zinc-blende CdSe [F-43m] (+1.5% uniaxial strain along [110]) was studied in DFT-LDA, where its V/N equals 28 Å³ per atom. Measurements on unstrained CdSe (P63mc) find a volume of 28.05 Å³/atom (diffraction).

hexagonal ScTa5 [P-62m, #189] was studied in DFT (r2SCAN), where its V/N equals 19 Å³ per atom.

Within DFT (PBEsol), orthorhombic GeO2 [Pnma, #62] is found to have a V/N of 12 Å³ per atom. In experiments on GeO2 (P42/mnm), the volume is 9.21 Å³/atom (diffraction).

cubic PtGe2 [Fm-3m, #225] was studied in DFT (PBEsol), where its V/N equals 18 Å³ per atom. Measurements on PtGe2 (Pnnm) find a volume of 17.39 Å³/atom (diffraction).

Within PET-OMat-S (machine-learned potential), Mo2IrSi3 [P4/mmm] is found to have a V/N of 14 Å³ per atom.

Within DFT (r2SCAN), monoclinic Zn3CdSSeTe2 [Cm, #8] is found to have a V/N of 26 Å³ per atom.

Within hybrid DFT (HSE06), AuBiOTe [P4/nmm] is found to have a V/N of 21 Å³ per atom.

Within SOGGA, MoSi2-type Au2Al (+1% equibiaxial strain in (001)) is found to have a V/N of 16 Å³ per atom.

orthorhombic Ba2SnGe [Amm2, #38] was studied in PBEsol+D3(BJ), where its V/N equals 33 Å³ per atom.

InSb-IV [Cmcm, #63] (ε_[100] = -1.2%, uniaxial) was studied in hybrid DFT (HSE06), where its V/N equals 28 Å³ per atom. Experiment gives unstrained InSb (F-43m) a volume of 33.98 Å³/atom (diffraction).

Within DFT (r2SCAN), orthorhombic Rb2LiBi [Cmcm, #63] is found to have a V/N of 42 Å³ per atom.

Within hybrid DFT (HSE06), tetragonal CoPt2Ni2 [I4mm, #107] (remark: doubtful) is found to have a V/N of 13 Å³ per atom.

Within DFT (PBEsol), MgZn3Se3Te [Pmm2] is found to have a V/N of 25 Å³ per atom.

cubic ScPtCo4 [F-43m, #216] was studied in DFT (PBEsol), where its V/N equals 13 Å³ per atom.

Within DFT (r2SCAN), trigonal BaScCu2Ge2 [P-3m1, #164] is found to have a V/N of 21 Å³ per atom.

Within AM05, tetragonal VIrGa [I4mm, #107] is found to have a V/N of 14 Å³ per atom.

Within DFT (r2SCAN), monoclinic Ba3Sr3As2PBr3 [Cm, #8] (+3.6% equibiaxial strain in (010)) is found to have a V/N of 37 Å³ per atom.

Within DFT (r2SCAN), cubic TiNb2Mo [F-43m, #216] is found to have a V/N of 17 Å³ per atom.

Within HISS, t-HfO2 is found to have a V/N of 11 Å³ per atom. Experiment gives HfO2 (P21/c) a volume of 11.53 Å³/atom (diffraction).

Al4SiC4 [P63mc] was studied in PET-OMAD-S (machine-learned potential), where its V/N equals 11 Å³ per atom. In the lab, it shows a volume of 11.20 Å³/atom (298 K, diffraction).

tetragonal SrLu2S2H4 [I4/mmm, #139] (ε_[100] = +0.5%, uniaxial) was studied in DFT-LDA, where its V/N equals 14 Å³ per atom.

Within DFT-LDA, orthorhombic SiS2 (ε_[100] = -3%, uniaxial) (remark: doubtful: it relaxed to a cell whose proportions differ from the given one's by over 8%) is found to have a V/N of 22 Å³ per atom. Measurements on unstrained SiS2 (Ibam) find a volume of 24.65 Å³/atom (diffraction).

tetragonal B4P2AsSb [P-4m2, #115] was studied in DFT (r2SCAN), where its V/N equals 14 Å³ per atom.

rhombohedral InB4P3As2 [R3m, #160] (external pressure of 1.5 GPa) was studied in DFT (PBEsol), where its V/N equals 15 Å³ per atom.

Within hybrid DFT (HSE06), rhombohedral HgIn4As4Se [R3m, #160] is found to have a V/N of 29 Å³ per atom.

Within SOGGA11, Ta2W2Cu [I4/mmm] is found to have a V/N of 17 Å³ per atom.

B2 MgTl [Pm-3m, #221] was studied in DFT (PBEsol), where its V/N equals 24 Å³ per atom. In the lab, it shows a volume of 23.88 Å³/atom (diffraction).

Within DFT (PBEsol), IrPt [R-3m] is found to have a V/N of 15 Å³ per atom.

Within HSE12s, tetragonal LiSr2AsO [P4/mmm, #123] is found to have a V/N of 21 Å³ per atom.

orthorhombic Cs4Ag2PAs [Amm2, #38] was studied in DFT (PBEsol), where its V/N equals 34 Å³ per atom.

ZnRh2Pt [I4/mmm] was studied in MACE-MPA-0 (machine-learned potential), where its V/N equals 14 Å³ per atom.

Within PET-MAD-S 1.6 (machine-learned potential), hexagonal Ca2InCuP2 [P-6m2, #187] is found to have a V/N of 22 Å³ per atom.